Computed values

When ordered In0.4Ga0.2Al0.4P [R3m] (+1% (10-10) biaxial strain, out-of-plane dimension fixed) is calculated with PBEsol, the orientationally averaged effective hole mass (harmonic average) is 0.232 m0, the strain energy per atom is 2.517 meV per atom and the half-trace of the in-plane stress tensor (compression negative) is 1.777 GPa.

We ran PBE+D3(BJ) on AlCl3 [C2/m] (+1.2% biaxial strain in the (001) plane) and found that its longest Cl–neighbour distance in the first coordination sphere is 2.341 Å and its out-of-plane strain normal to (001) is -0.299 %.

When magnesium niobate [P42/mnm] is calculated with PBEsol (remark: doubtful: it includes the strain energy of another functional's geometry), the E_form is -2.76 eV atom⁻¹. Experiment gives MgNb2O6 (Pbcn) a formation enthalpy of -2576 kJ/mol (powder, DSC heat of reaction of MgO with Nb2O5).

When Ga2Bi2Te3 [R-3m] is calculated with LDA, the atomic volume is 27.7 Å^3/atom.

We ran PBE on BaBiPd2Sb [Pmm2] and found that its lattice parameter a is 4.869 Å, its b is 4.878 Å, its unit cell dimension c is 10.97 Å, its theoretical density is 8.681 g/cm3, its average nearest-neighbor distance is 2.927 Å and its min. Pd–1NN distance is 2.714 Å.

When ordered LiTa0.5Nb0.5O3 [R-3] is calculated with SevenNet-l3i5 (machine-learned potential), the atomic volume is 11.0 Å^3/atom.

When Mg3GeO4 [Cmmm] is calculated with MACE-MPA-0 (machine-learned potential), the G_Hill is 62.98 GPa and the Hill Young's modulus E_H is 164.8 GPa.

When CoTe2Zn [R3m] (uniaxial strain ∥ [1-100]: +1.5%) is calculated with PBEsol, the magnetic moment is 0.39 μB per atom.

We ran PBEsol0 on CdPbSSe [R3m] and found that its calculated smallest direct gap is 2.567 eV.

When CoCs2F6Na [Fm-3m] (-1.5% axial strain along [111] at fixed cross-section) is calculated with PBEsol, the average nearest-neighbor distance is 2.203 Å, the min. Co–1NN distance is 1.943 Å and the longest Co–neighbour distance in the first coordination sphere is 1.943 Å.

When InGaN2 [Pmc21] is calculated with PET-MAD-S 1.6 (machine-learned potential), the atomic volume is 13.3 Å^3/atom.

We ran HSEsol on manganese telluride [Cmc21] and found that its magnetic moment is 0.00 μB per atom.

We ran PBE on VIr3 [I4/mmm] and found that its electronic density of states near the Fermi level (within about 0.2 eV) is 0.735 states/eV per atom and its Fermi-surface average of v_F is 4.228 10⁵ m/s.

When TiPdAgIn [F-43m] is calculated with PBE (remark: doubtful: it includes the strain energy of another functional's geometry), the E_form is -0.18 eV atom⁻¹.

When MgSe3Zn2 [P3m1] is calculated with r²SCAN+D3(BJ), the calculated smallest direct gap is 2.279 eV.

We ran PBEsol on MoTiV4 [F-43m] (uniaxial strain ∥ [001]: +1.6%) and found that its theoretical density is 6.827 g/cm3, its average nearest-neighbor distance is 2.586 Å, its min. V–1NN distance is 2.443 Å, its longest V–neighbour distance in the first coordination sphere is 2.478 Å and its average Poisson strain is -0.628 %.

We ran HSE06 on a freestanding sheet of MoO8V2 (uniaxial strain of +1% parallel to the shortest primitive vector) and found that its calculated E_gap is 2.49 eV.

When MnNi2Zn [Pmmm] is calculated with PBE, the atomic volume is 12.2 Å^3/atom.

We ran PBE on niobium phosphide [P63/mmc] and found that its Debye temperature from elastic constants is 419.0 K.

We ran r²SCAN on HfSiO4 [P-3m1] (on the lattice of TiSiO4) and found that its calculated smallest direct gap is 4.375 eV.

When BaTe3Ti [P63/mmc] is calculated with WC, the electronic density of states near the Fermi level (within about 0.2 eV) is 0.485 states/eV per atom, the elastic stiffness coefficient c11 is 60.85 GPa, the elastic stiffness coefficient c12 is 43.39 GPa, the elastic stiffness coefficient c13 is 25.67 GPa, the elastic stiffness coefficient c33 is 74.69 GPa and the elastic stiffness coefficient c44 is -5.14 GPa.

We ran PBEsol on InGaAlN3 [Cmc21] (+1% biaxial strain in the (010) plane) (remark: doubtful) and found that its orientationally averaged effective hole mass (harmonic average) is 0.490 m0.

We ran PBEsol on InGaAl4P6 [C222] (+0.75% uniaxial strain along [010]) and found that its lattice parameter a is 5.524 Å, its b is 16.66 Å, its unit cell dimension c is 5.524 Å, its theoretical density is 3.124 g/cm3, its average nearest-neighbor distance is 2.381 Å and its min. In–1NN distance is 2.516 Å.

When Hf2O6Sn [P-3m1] (at 7.5 GPa) is calculated with PET-MAD-S 1.6+D3(BJ) (machine-learned potential) (remark: without LO-TO splitting), the maximum zone-center phonon frequency (no LO-TO splitting) is 621 cm⁻¹.

When tetratantalum hafnium pentacarbide [Immm] (uniaxial strain ∥ [001]: -0.5%) is calculated with r²SCAN, the electronic density of states near the Fermi level (within about 0.2 eV) is 0.248 states/eV per atom, the strain energy per atom is 0.467 meV per atom and the tension-positive uniaxial stress is -2.650 GPa.

When BAlN2 [P3m1] is calculated with PBE+rVV10L, the softest optical mode frequency at q = 0 (negative if unstable) is 302.9 cm⁻¹.

We ran PBEsol on ordered Ta0.5Nb0.5P [Pmm2] and found that its lattice parameter a is 3.316 Å, its b is 3.316 Å, its unit cell dimension c is 11.29 Å, its theoretical density is 8.982 g/cm3, its average nearest-neighbor distance is 2.515 Å and its min. P–1NN distance is 2.513 Å.

When Ge3HfSn4 [P3m1] is calculated with rSCAN, the calculated E_gap is 0.27 eV.

When TaW2MoS8 [P-6m2] is calculated with TPSS, the electronic density of states near the Fermi level (within about 0.4 eV) is 0.172 states/eV per atom.

We ran PET-OMat-S (machine-learned potential) on Sc3NiC4 [Immm] and found that its E_form is -0.49 eV atom⁻¹.

We ran PBE on RuPtIr2Si8 [P2/m] (at 2.5 GPa) and found that its lattice parameter a is 6.934 Å, its b is 4.066 Å, its unit cell dimension c is 6.991 Å, its theoretical density is 8.110 g/cm3, its average nearest-neighbor distance is 2.449 Å and its average Pt-site bond length (8 nearest neighbors) is 2.503 Å.

We ran r²SCAN on Fe2Ga3LiO8 [Pmna] and found that its magnetic moment is 0.00 μB per atom. In experiments on Li0.5FeGa1.5O4 (alloy), the saturation moment per atom is 0.114 μB (78 K, quenched from 1200 °C).